Lu3BiS6 (space group Ia-3), Fe on Lu's site by the study of a defect (r2SCAN, against HSE06's band edges) → defect formation energy at mid-gap under the most favorable growth conditions 0.88 eV
A15 SnMo₃, (210) face by DFT (PBEsol) → γ_surf 2.49 J/m^2
PdSn2 (space group Fm-3m) by DFT (PBEsol) → modulus of rigidity 23 GPa, elastic modulus (E) 64 GPa
DyRbSe₂ (space group R3̄m, #166), (0001) face by r2SCAN+rVV10 → γ_surf 0.60 J/m^2
Zn₄Ir₉Co₂Ta₃ (space group Cmmm, #65) by DFT (r2SCAN) → volumetric mass density 17.25 g/cc, formation energy with respect to competing phases 72 meV/atom, cohesion energy 6.21 eV/atom, density of states at the Fermi level 0.35 per eV per atom
Zn₈Pd₂₄RhY₆Ba₆ (space group Amm2, #38) by DFT (r2SCAN) → total magnetic moment per atom 0.00 μB per atom
InS (space group Pnnm, #58) by DFT (r2SCAN) → volumetric mass density 4.91 g/cc, formation energy with respect to competing phases -37 meV/atom, cohesion energy 3.38 eV/atom; vs observed: density = 5.2 g/cm³ (orthorhombic, 298 K)
Rh₂Ni₉O₁₂ (space group C2/m, #12) by r2SCAN+U → volumetric mass density 6.92 g/cc, formation energy with respect to competing phases 59 meV/atom
In2Hf7N8 (space group P-3m1) by DFT (r2SCAN) → E_form -1.61 eV/atom
FrGeCl₃ (space group Pm3̄m, #221) by r2SCAN+rVV10 → E_form -1.55 eV/atom
RhMo2O6 (space group P42/mnm), (210) surface by DFT (r2SCAN) → γ_surf 1.15 J/m^2
Cr₂NiO₇ (space group C2/c, #15) by r2SCAN+U → total magnetic moment per atom 0.00 μB per atom
NaGaSe2 (space group I-42d) by r2SCAN+rVV10 → lowest hole effective mass in any crystal direction 0.36 m_0, m_h* along the heaviest direction 1.02 m_0, magnitude of the exchange splitting of the valence band edge 0.00 eV, energy separation between the highest and second-highest valence bands at the VBM k-point 0.60 eV
Zr₂HfN₃ (space group P3̄m1, #164) by DFT (r2SCAN) → total magnetic moment per atom 0.00 μB per atom
tellurite (TeO₂) by hybrid DFT (HSE06) → calculated smallest direct band-gap energy E_g,dir 3.61 eV, calculated fundamental gap including spin–orbit effects 3.53 eV, volumetric mass density 5.32 g/cc, formation energy with respect to competing phases 5 meV/atom; vs observed: optical gap = 3.7 eV (optical absorption), density = 5.9 g/cm³ (tellurite, specific gravity of mineral)
Al5P3Te3 (space group Cc) by hybrid DFT (HSE06) → calculated smallest direct band-gap energy E_g,dir 1.32 eV, calculated fundamental gap including spin–orbit effects 1.19 eV